First-principles data

According to SevenNet-0 (machine-learned potential), Co6Zn3Si2Ge (space group Cmmm) (biaxial ε∥ = -1%, (001) plane) has an average volume per atom of 11.5 Å^3/atom.
According to PET-MAD-S 1.6 (machine-learned potential), BaLa2SnO6 (space group R3) (-1.5% [0001] uniaxial strain) has an average volume per atom of 16.8 Å^3/atom.
At the DFT (PBEsol) level, Cs3RbC4N4 (space group Fmm2) shows an average volume per atom of 29.0 Å^3/atom.
At the PBEsol+D3(BJ) level, tetragonal GeO2 (+1.6% [001] uniaxial strain) shows an average volume per atom of 9.4 Å^3/atom. Experiment gives unstrained GeO2 (P42/mnm) a volume of 9.21 Å³/atom (diffraction).
At the MACE-MPA-0 (machine-learned potential) level, hexagonal PtPb shows an average volume per atom of 23.0 Å^3/atom. Experimentally, it has a volume of 21.49 Å³/atom (diffraction).
According to MACE-MPA-0 (machine-learned potential), HfFe3Al2 (space group Cmmm) has an average volume per atom of 13.2 Å^3/atom.
According to PET-OMat-S (machine-learned potential), In2Al3P2Sb3 (space group R3m) has an average volume per atom of 28.6 Å^3/atom.
At the HSE06 hybrid DFT level, KNaSiF6 (space group P312) shows an average volume per atom of 15.5 Å^3/atom. When KNaSiF6 (Pnma) is measured, the volume is 13.94 Å³/atom (diffraction).
According to rigid-ion Morse (force field), Ca2TiO4 (space group I4/mmm) has an average volume per atom of 12.4 Å^3/atom.
At the PBEsol+D3(BJ) level, Te (space group P3121) (remark: doubtful: it relaxed to a cell whose proportions differ from the given one's by over 8%) shows an average volume per atom of 30.9 Å^3/atom. Experiment gives Te (P3121) a volume of 33.77 Å³/atom (diffraction).
According to HSE06 hybrid DFT, CaSnWO6 (space group P312) has an average volume per atom of 13.5 Å^3/atom.
According to HSE06 hybrid DFT, HfPd3 (space group Pm-3m) has an average volume per atom of 15.8 Å^3/atom. Measurements on HfPd3 (P63/mmc) find a volume of 15.57 Å³/atom (diffraction).